Computed values

Q: What does DFT-PBE give for sellaite (MgF2) (pressurized to 6 GPa)?
A: The hole eff. mass (directional harmonic avg.) is 2.977 m_e.

Q: What does DFT-PBE give for GaBNP [P3m1, No. 156] (biaxial ε_∥ = +1.5%, (0001) plane)?
A: The conduction-band effective mass is 0.23 m_e.

Q: What does HSE06@PBE give for InAl2PAs2 [P3m1] (-1.5% uniaxial strain along [1-100])?
A: The calculated band gap E_g is 1.40 eV.

Q: What does PBEsol on HSE06 bands+SOC give for zinc-blende CdS (biaxial ε_∥ = +2%, (111) plane)?
A: The isotropic average of the electron mobility at T = 300 K is 376.2 cm²/Vs, the mean electron mobility in the plane of strain at 300 K is 387.4 cm²/Vs, the electron drift mobility at 300 K, perpendicular to the strain plane is 353.8 cm²/Vs, the μ_p at 300 K (isotropic average) is 39.34 cm²/Vs, the average hole drift mobility in the plane of strain at 300 K is 20.21 cm²/Vs and the hole mobility μ_h normal to the plane of strain at 300 K is 77.61 cm²/Vs.
Experimentally, unstrained CdS (P63mc) has a hole mobility of 0.005 m²/(V s) (300 K, pure). Experimentally, unstrained CdS (sphalerite, F-43m) has an electron mobility of 20 cm²/(V s).

Q: What does DFT (LDA) give for MgTe [Cmc2_1, No. 36]?
A: The mean atomic volume is 32.3 Å³/atom.
Experimentally, MgTe (P63mc) has a volume of 32.42 Å³/atom (diffraction).

Task: estimate the DFT-r2SCAN result for TaHfC2 [P4/mmm, No. 123].
Answer: Debye characteristic temperature from elastic data 575.0 K

Q: What does DFT-r2SCAN give for fluorite-type CoSi2 [Fm-3m] (+1.5% uniaxial strain along [001], other dimensions held)?
A: The product of resistivity and electron mean free path in the ab plane is 9.610 10⁻¹⁶ Ω m², the ρ × λ parallel to the c axis is 9.292 10⁻¹⁶ Ω m², the strain energy is 2.230 meV per atom and the axial stress under uniaxial loading (tensile positive) is 3.762 GPa.

Task: estimate the DFT-PBEsol result for SnGe4Si [I-4m2, No. 119].
Answer: calculated band gap E_g 0.00 eV

Q: What does DFT-PBEsol give for In2PAs [I-42d, No. 122] (remark: doubtful: the gap is so narrow that the bands may be crossed or inverted)?
A: The calculated band gap E_g is 0.08 eV.

Q: What does PET-OMAD-S (machine-learned potential) give for cubic BaF2?
A: The longitudinal sound velocity v_l (polycrystalline) is 4.317 km/s, the isotropic aggregate V_S is 2.108 km/s and the Debye characteristic temperature from elastic data is 262.1 K.
As measured, BaF2 (Fm-3m) has a longitudinal speed of sound of 4.342 km/s (fluorite, 298 K, Hill average, pulse superposition), a transverse speed of sound of 2.28 km/s (fluorite, polycrystal) and a Debye temperature of 294 K (CaF2 type, 298 K, diffraction, X-ray Debye-Waller factors).

Q: What does DFT-r2SCAN give for ZrMoN2 [P-6m2, No. 187] (remark: without LO-TO splitting)?
A: The maximum zone-center phonon frequency (no LO-TO splitting) is 598 cm⁻¹.

Task: estimate the DFT-PBE result for cubic BN.
Answer: hole eff. mass (directional harmonic avg.) 0.522 m_e

Task: estimate the DFT-PBEsol result for PdSiGe [I-4m2, No. 119] (at the lattice parameters of PdPtGe).
Answer: average nearest-neighbor distance ⟨d_NN⟩ 2.516 Å and average distance from the Si site to its 10 nearest neighbors 2.748 Å

Task: estimate the revTPSS result for MgZnSe2 [P3m1] (-1% biaxial strain in the (0001) plane).
Answer: conduction-band effective mass 0.15 m_e

Task: estimate the DFT-PBEsol result for BaCd [R-3m, No. 166].
Answer: lattice parameter a 5.871 Å, c-axis lattice parameter 7.186 Å, density 5.801 g/cm3, average nearest-neighbor distance ⟨d_NN⟩ 3.593 Å and average nearest-neighbor distance around Cd (CN = 8) 3.594 Å

Task: estimate the DFT-PBE result for Na2Te [Fm-3m, No. 225] (pressurized to 4 GPa).
Answer: mean atomic volume 28.1 Å³/atom
Experiment gives Na2Te (Fm-3m) at ambient pressure a volume of 32.42 Å³/atom (diffraction).

Q: What does DFT-PBE give for Ca3PbO [Pm-3m, No. 221] (at the lattice parameters of Ba3PbO)?
A: The calculated band gap E_g is 0.00 eV.

Q: What does DFT-PBEsol give for MgZn3S4 [P-43m, No. 215]?
A: The mean atomic volume is 20.0 Å³/atom.

Task: estimate the PBE+D3(BJ) result for brucite MgH2O2 (under uniaxial strain of +1% in the [11-20] direction).
Answer: VRH shear modulus G 42.96 GPa, VRH-averaged elastic modulus E 102.6 GPa, strain energy 0.296 meV per atom, axial stress under uniaxial loading (tensile positive) 1.474 GPa and VRH Poisson's ratio 0.194
As measured, unstrained MgH2O2 (P-3m1) has a shear modulus of 35.8 GPa (Brillouin elastic constants).

Task: estimate the PET-OMAD-S (machine-learned potential) result for B4 MgSe.
Answer: E − E_rocksalt 47.00 meV per atom

Q: What does DFT-PBEsol give for TiSi2C3 [P3m1] (+1.5% biaxial strain in the (0001) plane)?
A: The lowest Γ-point phonon frequency excluding acoustic modes (imaginary reported as negative) is 137.3 cm⁻¹, the κ_l,avg (300 K) is 112.9 W m⁻¹ K⁻¹, the lattice contribution to the thermal conductivity normal to the c axis at 300 K is 140.2 W m⁻¹ K⁻¹, the lattice thermal conductivity parallel to c (300 K) is 58.35 W m⁻¹ K⁻¹ and the average lattice thermal conductivity of the isotopically pure crystal at 300 K is 127.0 W m⁻¹ K⁻¹.

Q: What does DFT-PBE give for face-centered cubic Ti?
A: The electronic density of states near the Fermi level (within about 0.2 eV) is 1.715 states/eV per atom, the mean Fermi velocity ⟨v_F⟩ is 3.400 10⁵ m/s, the intraband plasma frequency ω_p (isotropic average) is 5.739 eV and the direction-averaged ρλ is 5.515 10⁻¹⁶ Ω m².
As measured, Ti (P63/mmc) has a plasma energy of 2.52 eV (Drude fit by eye to infrared optical constants).

Q: What does DFT-PBEsol give for rock-salt BaTe [Fm-3m, No. 225]?
A: The lattice parameter a is 6.943 Å, the density is 5.258 g/cm3, the average nearest-neighbor distance ⟨d_NN⟩ is 3.472 Å, the shortest bond length from Ba to its first coordination sphere is 3.472 Å and the first-shell Ba bond distance (max.) is 3.472 Å.
In experiments on it, a = 7 Å (cF8) and the density is 5.13 g/cm³ (298 K).

Task: estimate the DFT-PBEsol result for InTe [Fm-3m].
Answer: mean atomic volume 29.2 Å³/atom
Experimentally, it has a volume of 29.22 Å³/atom (diffraction).